Computed values

α-tin monoxide / r2SCAN+rVV10 / V/N: 17.2 Å^3/atom [measured: volume = 17.46 Å³/atom (diffraction)]
tetragonal Ni7VGe2 (No. 139), at a pressure of 6 GPa / DFT (PBEsol) / near-Fermi-level density of states (DOS, window half-width ≈ 0.2 eV): 0.431 states/eV per atom
orthorhombic Co5Cr (No. 38) / DFT (PBEsol) (remark: doubtful) / near-Fermi-level density of states (DOS, window half-width ≈ 0.2 eV): 1.138 states/eV per atom / spin polarization around the Fermi energy: -13.43 % / largest local spin magnetic moment μ_spin: 1.345 μ_B / energy relative to the Cmmm phase: -10.25 meV per atom
monoclinic CdSr2BaTe4 (No. 10) / MACE-MPA-0 (machine-learned potential) / minimum optical phonon frequency ω_min at the Γ point (imaginary modes negative): -57.02 cm-1
tetragonal SnIn7Ba2 (No. 115), -0.5% uniaxial deformation along [110] / DFT (PBEsol) (remark: doubtful) / near-Fermi-level density of states (DOS, window half-width ≈ 0.2 eV): 0.288 states/eV per atom
tetragonal NiSr2O3Cl (No. 129) / rMGGAC / magnetic moment per atom: 0.14 μ_B/atom
orthorhombic Zr2Si (dizirconium silicide) (No. 62) / rMS-RPBEl / near-Fermi-level density of states (DOS, window half-width ≈ 0.4 eV): 0.951 states/eV per atom
rhombohedral CdSn4Se2Te3 (No. 160) / MACE-MPA-0 (machine-learned potential) / V/N: 29.9 Å^3/atom
trigonal HfBaSb2O8 (No. 164) / r2SCAN meta-GGA / calculated Eg (direct): 3.148 eV
C28H12F4N4O2S2 (P-1), at 1 GPa / r2SCAN+D3(BJ)-ATM / V/N: 10.4 Å^3/atom [measured: C28H12F4N4O2S2 (P-1) at ambient pressure: volume = 11.58 Å³/atom (298 K, diffraction)]
Sr2Pb4O4BrCl3 (P1), -1% biaxial strain in the (001) plane / r2SCAN+rVV10 / maximum distance from Cl to its first-shell neighbors: 2.887 Å / strain component in the direction normal to (001): 0.648 %
trigonal ScLiSe2 (No. 156) / PET-OMat-S (machine-learned potential) / minimum optical phonon frequency ω_min at the Γ point (imaginary modes negative): 103.0 cm-1
tetragonal Al2NaKGe2 (No. 99), at a pressure of 8 GPa / PET-OMAD-S (machine-learned potential) / V/N: 19.5 Å^3/atom
hexagonal NiCo3 (No. 187), at a pressure of 8 GPa / DFT-LDA / calculated band gap: 0.00 eV
tetragonal AlRh2W (No. 123) / SCAN / V/N: 13.6 Å^3/atom
trigonal Al3B3N3SbP2 (No. 157), -0.75% biaxial strain parallel to (0001) / evGW0@PBEsol / E_onset (α = 10 μm⁻¹): 3.353 eV / power reflection coefficient at 589 nm: 23.83 % / index of refraction at 589 nm: 2.906 / Im(ñ) at 589 nm: 0.070 / index of refraction at 193 nm: 2.506 / Im(ñ) at 193 nm: 1.715
orthorhombic iron disilicide, +3% biaxial strain parallel to (100) / WC / harmonic mean of the directional hole effective masses: 0.268 m₀ [measured: unstrained FeSi2 (Cmce): hole mass = 0.9 m_e (multi-band fit to Udono's measured conductivity)]
C15 Fe2Zr, -1.5% biaxial strain parallel to (001) / r2SCAN meta-GGA / near-Fermi-level density of states (DOS, window half-width ≈ 0.2 eV): 0.535 states/eV per atom / spin polarization around the Fermi energy: -2.52 % / largest local spin magnetic moment μ_spin: 2.207 μ_B [measured: unstrained Fe2Zr (MgCu2 type, Fd-3m): ordered moment = 1.56 μB (for Fe)]
tetragonal TaPb2AlO6 (No. 87), at a pressure of 6 GPa / ωB97X / calculated band gap: 9.10 eV
hexagonal MnNbAs (No. 189) / DFT (PBEsol) (remark: not the ground state; doubtful: the cell's symmetry or starting geometry may have kept it from a lower structure) / elastic tensor component C44: 127.1 GPa
monoclinic C18H10Br2O2S2 (No. 14) / HSE06+D3(BJ) / ΔHf: -0.09 eV per atom
rhombohedral CdMgSSe (No. 160) / DSH / calculated Eg (direct): 2.831 eV
tetragonal CuPt8 (No. 139) / r2SCAN meta-GGA / near-Fermi-level density of states (DOS, window half-width ≈ 0.2 eV): 1.136 states/eV per atom / shear modulus (VRH average): 79.28 GPa / E_VRH: 216.0 GPa / elastic tensor component C11: 375.8 GPa / elastic tensor component C12: 184.5 GPa / elastic tensor component C13: 223.5 GPa
tetragonal In3Ni2Mn (No. 123), at a pressure of 6 GPa / optPBE-vdW / near-Fermi-level density of states (DOS, window half-width ≈ 0.4 eV): 0.522 states/eV per atom / largest local spin magnetic moment μ_spin: 2.902 μ_B